First-principles data

Crystal & Symmetry & System & Method & Remark & Result & lab value \\
\hline
monoclinic C$_{13}$H$_{11}$Br$_{2}$N$_{2}$Sb & Cm & under an applied pressure of 2 GPa & PBEsol & - & static dielectric constant 6 & - \\
rhombohedral AgCu$_{2}$Al$_{4}$ & R$\bar{3}$m & under an applied pressure of 2 GPa & r²SCAN & - & volume 15 Å³/atom & - \\
trigonal LaGa$_{2}$Si$_{2}$ & P$\bar{3}$m1 & - & PBEsol & - & lowest optical phonon at the zone centre (negative if imaginary) 85.67 cm⁻¹ & - \\
monoclinic HfV$_{2}$Te$_{4}$ & C2/m & - & PET-OMat-S (machine-learned potential) & not the ground state & lowest optical phonon at the zone centre (negative if imaginary) 61.46 cm⁻¹ & - \\
triclinic C$_{2}$H$_{7}$N$_{3}$O$_{2}$ & P$\bar{1}$ & under an applied pressure of 1 GPa & HSE06+D3 & - & computed smallest direct gap 5.156 eV & - \\
trigonal TiPt$_{2}$S$_{2}$Se$_{4}$ & P3m1 & under an applied pressure of 0.5 GPa & r2SCAN+D3(BJ) & - & volume 20 Å³/atom & - \\
W2Mo2SSe7 & P3m1 & +0.5% biaxial strain in the (0001) plane & r2SCAN+rVV10 & - & strain normal to the (0001) plane -0.229 % & - \\
Co4AgNi & P-6m2 & - & r²SCAN & - & net magnetic moment 1.3 μB/atom & - \\
monoclinic C$_{8}$H$_{6}$Te$_{2}$ & P2$_{1}$/c & - & PBEsol & doubtful: it includes the strain energy of another functional's geometry & formation energy 0.2 eV/atom & - \\
rhombohedral Ga$_{4}$AlPN$_{6}$ & R3 & - & r²SCAN & - & volume 11 Å³/atom & - \\
CaV2O4 & Cmcm & - & PBEsol & not the ground state; doubtful & density of states within about 0.4 eV of the Fermi level 0.494 states/eV per atom; Poisson's ratio (Hill average) 0.268; longitudinal speed of sound in a polycrystal 8.685 km/s; transverse speed of sound in a polycrystal 4.887 km/s; elastic Debye temperature 754.1 K & - \\
tetragonal Ca$_{2}$MgNi$_{4}$Ga$_{3}$ & P$\bar{4}$m2 & same cell size and shape as Ca$_{2}$MgNi$_{4}$Al$_{3}$ & r²SCAN & - & density of states within about 0.2 eV of the Fermi level 0.578 states/eV per atom & - \\
monoclinic AuIn$_{4}$P$_{2}$ & C2/m & - & SG4 & - & volume 23 Å³/atom & - \\
trigonal CsNiRhCl$_{6}$ & P$\bar{3}$1m & - & LDA & - & net magnetic moment 0.2 μB/atom & - \\
LaInTeSe & R3m & - & PBEsol+SOC & - & mean electron effective mass 0.69 m_e & - \\
rhombohedral CoAg & R$\bar{3}$m & magnetic moments reversed on every other (10$\bar{1}$1) plane & PBEsol & - & density of states within about 0.4 eV of the Fermi level 1.573 states/eV per atom; largest spin moment on one atom 1.511 μB; energy relative to the ferromagnetic start 172.9 meV per Co atom & - \\
monoclinic ZnTi$_{2}$Te$_{4}$ & C2/m & - & HSE06 & - & density of states within about 0.2 eV of the Fermi level 0.560 states/eV per atom & - \\
Co4PdPt3 & Cm & +0.75% shear strain between [100] and [010] & EAM (force field) & - & shear stress 0.546 GPa & - \\
cubic MnCoPtAl & F$\bar{4}$3m & - & PBEsol & - & Poisson's ratio (Hill average) 0.318; longitudinal speed of sound in a polycrystal 5.404 km/s; transverse speed of sound in a polycrystal 2.791 km/s; elastic Debye temperature 396.5 K & - \\
hexagonal Ge$_{3}$Si$_{3}$N$_{8}$ & P$\bar{6}$ & - & PET-OMAD-S (machine-learned potential) & - & elastic constant C44 67.38 GPa; Poisson's ratio (Hill average) 0.310; Vickers hardness (empirical estimate) 13.42 GPa; longitudinal speed of sound in a polycrystal 8.640 km/s; transverse speed of sound in a polycrystal 4.537 km/s; elastic Debye temperature 671.6 K & - \\
Lu2In2SeS5 & Cm & - & r2SCAN+D3(BJ) & - & volume 25 Å³/atom & - \\
hexagonal Ni$_{3}$In & P6$_{3}$/mmc & FM state & OFR2 & - & net magnetic moment 0.2 μB/atom & - \\
rhombohedral HfPd$_{4}$Ga$_{3}$ & R$\bar{3}$m & - & r²SCAN & - & reflectance at 589 nm 49.60 %; refractive index at 589 nm 2.728; extinction coefficient at 589 nm 2.784; refractive index at 193 nm 1.893; extinction coefficient at 193 nm 2.002 & - \\
cubic Ba$_{2}$ZrTaO$_{6}$ & Fm$\bar{3}$m & - & r²SCAN & - & volume 14 Å³/atom & - \\
rhombohedral Ti$_{3}$Ni$_{4}$ & R$\bar{3}$ & under an applied pressure of 3 GPa & r²SCAN & - & lattice constant a 11.10 Å; lattice constant c 4.986 Å; density 7.089 g/cm³; mean distance to the nearest neighbour 2.423 Å; shortest distance from Ni to its first shell of neighbours 2.412 Å; longest distance from Ni to its first shell of neighbours 3.064 Å & Ti3Ni4 (R-3) at ambient pressure: a = 11.177, c = 5.058 Å (293 K, diffraction) \\
trigonal Pb$_{2}$H$_{3}$Br & P$\bar{3}$m1 & - & PBEsol & - & density 8.058 g/cm³; mean distance to the nearest neighbour 2.431 Å; lattice constant a 4.092 Å; lattice constant c 7.069 Å; mean distance from the Pb site to its 4 nearest neighbours 2.346 Å & - \\
tetragonal TiPd$_{3}$ & I4/mmm & - & PET-OMat-S (machine-learned potential) & - & formation energy -0.6 eV/atom & TiPd3 (P63/mmc): formation enthalpy -260 kJ/mol \\
trigonal La$_{2}$CI$_{2}$ & P$\bar{3}$m1 & - & r2SCAN+rVV10 & doubtful: it includes the strain energy of another functional's geometry & formation energy -1.3 eV/atom & - \\
monoclinic Ca$_{2}$GeF$_{8}$ & C2/m & - & GLLB-SC & - & computed band gap 9.6 eV & - \\
trigonal Al$_{2}$B$_{6}$N$_{5}$P$_{3}$ & P3m1 & +2% [1$\bar{1}$00] uniaxial strain, lateral dimensions fixed & r2SCAN0 & - & computed band gap 1.9 eV & - \\
monoclinic Pb$_{3}$Be$_{2}$S$_{5}$ & C2/m & - & PBEsol & - & volume 21 Å³/atom & - \\
rhombohedral Nb$_{4}$SO$_{7}$ & R3 & - & r²SCAN & - & formation energy -2.4 eV/atom & - \\